crystal & space group & system & theory & remark & result & experiment \\
\hline
InKLi$_2$Cl$_6$ & R$\bar{3}$, rhombohedral & - & DFT (PBEsol) & - & elastic Debye temperature 212.2 K & - \\
BiSbSe$_2$Te & P2$_1$/m, monoclinic & at 3 GPa & optB88-vdW & without LO-TO splitting & highest zone-center phonon 181 cm⁻¹ & BiSbSe2Te (alloy, R-3m) at ambient pressure: highest zone-centre phonon 186.6 cm⁻¹ (5 K, Raman) \\